## Nd7Cu8O16 [I4/mmm]
r²SCAN results
remark: 4f levels left out
computed band-gap energy: 0.00 eV

## AgTiO(AsO₄) [Pna2₁, #33]
HSE results
computed band-gap energy: 4.04 eV

## Ba₄Mg₂B₃C₉O₁₅N₉ [R3, #146]
HSE results
computed band-gap energy: 5.82 eV

## GeS [P6₃mc, #186]
HSEsol results
computed band-gap energy: 2.56 eV
expt.: GeS (B16, Pnma): band gap = 1.77 eV

## RbGeI3 [R3m]
DD-r2SCANH with spin-orbit coupling results
computed band-gap energy: 5.41 eV

## Ti₃SnO₈ [P4̄m2, #115]
G0W0 with spin-orbit coupling results
computed band-gap energy: 3.95 eV

## TeSe₂ [C2, #5]
HSE06 with spin-orbit coupling results
computed band-gap energy: 1.41 eV

## Sr2In3GaAs4 [P3m1]
r²SCAN results
computed band-gap energy: 0.18 eV

## Sr₃MgSi₂O₈ [C2/c, #15]
HSE results
computed band-gap energy: 6.58 eV
expt.: Sr3MgSi2O8 (monoclinic P21/a, P21/c): band gap = 5.96 eV (powder, diffuse reflectance spectroscopy)

## BaCdPF [P4/nmm, #129]
HSE results
computed band-gap energy: 1.87 eV

## SnP2Se3S3 [R3]
HSE results
computed band-gap energy: 1.52 eV

## Cu2ZnSiSeS3 [Cm]
HSE results
computed band-gap energy: 2.26 eV

## SrSnN₂ [R3̄m, #166]
HSE results
computed band-gap energy: 2.16 eV

## double perovskite Sr₂AlTaO₆
HSE results
computed band-gap energy: 5.23 eV

## MoSCl [F4̄3m, #216]
HSE results
computed band-gap energy: 1.86 eV

## CaGa₂P₂ [P6₃/mmc, #194]
HSE results
computed band-gap energy: 0.80 eV

## ZrOS [R-3m]
HSE results
computed band-gap energy: 3.29 eV

## PbNb2O6 [Pbcn]
r²SCAN results
computed band-gap energy: 3.37 eV

## SiB₂S₃ [R3̄m, #166]
HSE results
computed band-gap energy: 0.00 eV

## ZnBe₄Se₅ [R3m, #160]
DD-r2SCANH with spin-orbit coupling results
computed band-gap energy: 3.44 eV

## eskolaite (Cr₂O₃)
r2SCAN+U results
computed band-gap energy: 3.03 eV
expt.: band gap = 3.3 eV (mostly optical)

## Mg₆Be₂₄Se₂₅S₅ [Pm, #6]
HSE results
computed band-gap energy: 2.78 eV

## MgMnO₃ [R3̄, #148]
r2SCAN+U results
computed band-gap energy: 2.60 eV

## Cd3ZnSe4 [P-43m]
HSE results
computed band-gap energy: 1.70 eV